Simulation summary

## cubic In2Ge2O7, substitutional phosphorus impurity at the germanium site (P_Ge), 1 of 8 replaced
HSE06 results
theoretical largest E_g near the Fermi energy: 2.755 eV
theoretical energy gap between occupied and unoccupied states: 0.000 eV
experiment: undoped In2Ge2O7 (C2/m): band gap 4.43 eV

## Li2TeI6, 2D sheet
mBEEF results
theoretical largest E_g near the Fermi energy: 2.378 eV
theoretical energy gap between occupied and unoccupied states: 2.378 eV

## pyrite-type GeN2 (space group Pa-3)
HSE06 results
theoretical largest E_g near the Fermi energy: 3.895 eV
theoretical energy gap between occupied and unoccupied states: 3.895 eV

## orthorhombic Zn7Se6Te (space group Imm2), neutral missing selenium atom (v_Se) (site 1 of 3), supercell size: 28 atoms
HSE06 results
theoretical largest E_g near the Fermi energy: 2.021 eV
theoretical energy gap between occupied and unoccupied states: 2.021 eV

## K2NiF4-type Ca2SiO4 (space group I4/mmm), Se substituting for O (next to 2 Si), 2.78% Se
r2SCAN+D4 results
theoretical largest E_g near the Fermi energy: 4.201 eV
theoretical energy gap between occupied and unoccupied states: 4.201 eV

## rhombohedral In4SnSe8 (space group R3m)
HSE06 results
theoretical largest E_g near the Fermi energy: 0.410 eV
theoretical energy gap between occupied and unoccupied states: 0.410 eV

## β-Sr2SiO4 (space group P21/c), Rh substituting for Sr (17-fold site), 1 in 8
HSE06 results
theoretical largest E_g near the Fermi energy: 2.711 eV
theoretical energy gap between occupied and unoccupied states: 2.711 eV
total magnetic moment per cell: 3 μB
maximum atom-resolved spin moment: 2.157 μB

## SrGeOSe2 (space group P212121)
PBEsol results
theoretical largest E_g near the Fermi energy: 2.190 eV
theoretical energy gap between occupied and unoccupied states: 2.190 eV
experiment: band gap 3.16 eV (UV-vis diffuse reflectance)

## monoclinic SrCa5O6 (space group C2/m)
HSE06 results
theoretical largest E_g near the Fermi energy: 5.192 eV
theoretical energy gap between occupied and unoccupied states: 5.192 eV

## monoclinic Cs2AgNbSe4 (space group C2/c)
DD-r2SCANH results
theoretical largest E_g near the Fermi energy: 3.530 eV
theoretical energy gap between occupied and unoccupied states: 3.530 eV

## rhombohedral In5GaN6 (space group R3), substitutional oxygen impurity at the nitrogen site (O_N) (site 4 of 4), 1 of 12 replaced
HSE06 results
theoretical largest E_g near the Fermi energy: 0.394 eV
theoretical energy gap between occupied and unoccupied states: 0.000 eV

## orthorhombic RbKC2 (space group Pnma), substitutional cesium impurity at the rubidium site (Cs_Rb), 1 of 8 replaced
PBEsol results
theoretical largest E_g near the Fermi energy: 3.554 eV
theoretical energy gap between occupied and unoccupied states: 3.554 eV

## monoclinic Zn2Sn2PSb3 (space group C2), substitutional copper impurity at the zinc site (Cu_Zn), 1 of 8 replaced
r2SCAN results
theoretical largest E_g near the Fermi energy: 0.203 eV
theoretical energy gap between occupied and unoccupied states: 0.000 eV

## β-V2O5
B3LYP results
theoretical largest E_g near the Fermi energy: 3.185 eV
theoretical energy gap between occupied and unoccupied states: 3.185 eV
experiment: V2O5 (Pmmn): band gap 2.06 eV (powder, diffuse reflectance)

## rutile SnO2, substitutional phosphorus impurity at the oxygen site (P_O), doped with 12.5% phosphorus
DD-r2SCANH results
theoretical largest E_g near the Fermi energy: 1.655 eV
theoretical energy gap between occupied and unoccupied states: 1.655 eV
total magnetic moment per cell: 1 μB
maximum atom-resolved spin moment: 0.582 μB
experiment: SnO2 (P42/mnm): band gap 3.5 eV (n-type electrode)

## Cs2CaCd2O4 (space group C2/m), As substituting for O (6-fold site), 1 in 12
DD-PBE0 results
theoretical largest E_g near the Fermi energy: 2.023 eV
theoretical energy gap between occupied and unoccupied states: 2.023 eV
total magnetic moment per cell: 1 μB
maximum atom-resolved spin moment: 0.449 μB

## ScGa2Al3N6 (space group P3m1), neutral Ga-on-Al antisite (site 1 of 3), 36-atom cell
r2SCAN results
theoretical largest E_g near the Fermi energy: 3.204 eV
theoretical energy gap between occupied and unoccupied states: 3.204 eV

## Rb2KNbO4 (space group I-42m), neutral O interstitial, 32-atom cell
r2SCAN+D3(BJ) results
theoretical largest E_g near the Fermi energy: 3.749 eV
theoretical energy gap between occupied and unoccupied states: 3.749 eV

## YVO4 (space group Cmcm)
rMS-RPBEl results
theoretical largest E_g near the Fermi energy: 3.604 eV
theoretical energy gap between occupied and unoccupied states: 3.604 eV
experiment: YVO4 (I41/amd): band gap 3.5 eV

## Pb8S5Se3 (space group P-1), neutral S vacancy (site 1 of 3), 32-atom cell
HSE06 results
theoretical largest E_g near the Fermi energy: 0.260 eV
theoretical energy gap between occupied and unoccupied states: 0.260 eV

## zinc-blende AlSb, substitutional mercury impurity at the aluminum site (Hg_Al), 1 of 27 replaced
PBEsol results
theoretical largest E_g near the Fermi energy: 1.020 eV
theoretical energy gap between occupied and unoccupied states: 0.000 eV
experiment: undoped AlSb (sphalerite, F-43m): band gap 1.6 eV (298 K)

## monoclinic Cd6Se5Te (space group Pm), substitutional phosphorus impurity at the selenium site (P_Se) (site 3 of 5), 1 of 10 replaced
HSE03 results
remark: doubtful
theoretical largest E_g near the Fermi energy: 0.880 eV
total magnetic moment per cell: 0.000 μB
maximum atom-resolved spin moment: 0.000 μB

## orthorhombic Al4P2AsSb (space group Amm2), substitutional tellurium impurity at the arsenic site (Te_As), 1 of 6 replaced
HSE06 results
theoretical largest E_g near the Fermi energy: 0.887 eV
theoretical energy gap between occupied and unoccupied states: 0.000 eV

## monoclinic Ga8Te3Se5 (space group Pm), neutral copper interstitial (Cu_i), supercell size: 32 atoms
HSE06+D3(BJ) results
theoretical largest E_g near the Fermi energy: 1.134 eV
theoretical energy gap between occupied and unoccupied states: 0.000 eV

## cadmoselite (CdSe), substitutional germanium impurity at the cadmium site (Ge_Cd), 1 of 18 replaced
DD-r2SCANH results
remark: doubtful: the step to a band edge, which was taken from another method's bands, may not hold here
theoretical largest E_g near the Fermi energy: 1.480 eV
theoretical energy gap between occupied and unoccupied states: 1.480 eV
experiment: undoped CdSe (hexagonal, P63mc): band gap 1.75 eV

## Ag2In2SeTe3 (space group C2), Bi substituting for Te (site 1 of 2), 1 in 12
HSE06 results
theoretical largest E_g near the Fermi energy: 0.593 eV
theoretical energy gap between occupied and unoccupied states: 0.593 eV
total magnetic moment per cell: 1 μB
maximum atom-resolved spin moment: 0.329 μB

## CaMn2SnO6 (space group R3), Cd substituting for Mn (site 2 of 2), 1 in 8
PBEsol results
remark: doubtful
theoretical largest E_g near the Fermi energy: 0.387 eV

## monoclinic Y2C3N6 (space group C2/m)
HSE06 results
theoretical largest E_g near the Fermi energy: 3.572 eV
theoretical energy gap between occupied and unoccupied states: 3.572 eV

## rhombohedral YWN3 (space group R3c), substitutional oxygen impurity at the nitrogen site (O_N), 1 of 24 replaced
HSE06 results
remark: doubtful: the cell isn't fully relaxed
theoretical largest E_g near the Fermi energy: 0.921 eV
theoretical energy gap between occupied and unoccupied states: 0.000 eV

## hexagonal BaTiO3 (space group P6_3/mmc), substitutional phosphorus impurity at the oxygen site (P_O) (site 1 of 2), 1 of 18 replaced
HSE06 results
theoretical largest E_g near the Fermi energy: 0.621 eV
theoretical energy gap between occupied and unoccupied states: 0.000 eV
experiment: BaTiO3 (perovskite): band gap 3.2 eV (approximate, undoped)

## tetragonal Ga2AlN3 (space group P-4m2), substitutional carbon impurity at the nitrogen site (C_N) (site 1 of 3), 1 of 24 replaced
HSE06 results
remark: doubtful
theoretical largest E_g near the Fermi energy: 2.307 eV
total magnetic moment per cell: 1 μB
maximum atom-resolved spin moment: 0.310 μB
experiment: Ga2AlN3 (alloy, P63mc): band gap 4.09 eV (film, photoluminescence peak)

## monoclinic InAl5Sb6 (space group Cm), substitutional sulfur impurity at the antimony site (S_Sb) (site 6 of 6), 1 of 18 replaced
HSE06 results
theoretical largest E_g near the Fermi energy: 0.934 eV
theoretical energy gap between occupied and unoccupied states: 0.000 eV